DFT results

Compound  Symmetry  System  Method  Remark  Effective mass of electrons [m_e]  expt.
ScGaAlN3  #156  -  DFT-PBEsol  -  0.46  -
MgZn2Se3  I-4m2  -  PBE+U  -  0.13  -
Zn3STe2  #119  -  GLLB-SC  -  0.13  -
LiAlTe2  #122  -  DFT (r2SCAN)  -  0.38  -
AlN  -  +1% uniaxial strain along [11-20]  DFT-PBE  -  0.29  -
niningerite (MgS)  -  +2% biaxial strain in the (001) plane  RPBE  -  0.36  -
zinc-blende CdSe  F-43m  -0.5% biaxial strain in the (001) plane  DFT-PBEsol  -  0.05  CdSe (F-43m): electron mass = 0.119 m_e (film, doped, 10.5 nm, 4.2 K, cyclotron resonance)
Cd2ZnSe3  I-4m2  -  DFT-PBEsol  -  0.06  -
InAlO3  #160  +2.4% biaxial strain in the (0001) plane, other dimensions held  DFT-PBEsol  -  0.24  -
zinc-blende SiGe  F-43m  -1% biaxial strain in the (001) plane  GLLB-SC  -  0.27  -
AlB2N2P  #119  -  rev-vdW-DF2  -  0.36  -
Sc3AlN4  #139  +0.5% biaxial strain in the (001) plane  LAK  -  0.31  -
ZnGeN2  #166  -2.4% biaxial strain in the (0001) plane  RPBE  -  0.35  -
InBPSb  #160  +3% biaxial strain in the (0001) plane, other dimensions held  DFT-PBEsol  -  0.18  -
CdAs2  #98  at 1.5 GPa  DFT-PBEsol  doubtful: the gap is so narrow that the bands may be inverted  0.20  CdAs2 (I4122) at ambient pressure: electron mass = 0.2 m_e
AlBAs2  #156  -  DFT-PBE  doubtful: the gap is so narrow that the bands may be inverted  0.11  -
CaMg2Bi2  #164  -  DFT-PBE  -  0.04  -
wolframite-type ScTaO4  P2/c  -  DFT (LDA)  -  1.71  -
GaP  -  -2.4% biaxial strain in the (001) plane  DFT-PBEsol  -  0.31  unstrained GaP (F-43m): electron mass = 0.35 m_e (298 K)
rock salt AgCl  #225  at 4 GPa  GFN1-xTB (tight binding)  -  0.67  AgCl (Fm-3m) at ambient pressure: electron mass = 0.3988 m_e (cyclotron resonance)
BeZnS2  #156  -  DFT-PBEsol  -  0.46  -
TiSi3C4  #115  -2% biaxial strain in the (001) plane  DFT (LDA)  doubtful  0.74  -
CaAl2Se4  I-4  -  rSCAN  -  0.31  -
Zn2STe  R3m  -0.5% uniaxial strain along [0001]  DFT-PBEsol  doubtful: the gap is so narrow that the bands may be inverted  0.11  -